Computed values

Q: What does r2SCAN+rVV10 give for Cu2CdTiTe4 [P-42m]?
A: The density ρ is 5.81 g cm⁻³, the formation energy with respect to competing phases is 22 meV atom⁻¹ and the E_coh is 3.54 eV atom⁻¹.

Task: estimate the r²SCAN result for cubic perovskite ScRh3B.
Answer: V/N 13.7 Å³/atom
When it is measured, the volume is 13.56 Å³/atom (diffraction).

Task: estimate the r2SCAN+rVV10 result for CsBe3SeI5 [C2221].
Answer: density ρ 4.27 g cm⁻³ and E_coh 3.16 eV atom⁻¹

Q: What does the RPA on formation and cohesion (on PBE's orbitals) give for NaN2 [P4/mmm]?
A: The formation energy E_f at the RPA level is 0.01 eV atom⁻¹ and the RPA cohesive energy is 3.54 eV atom⁻¹.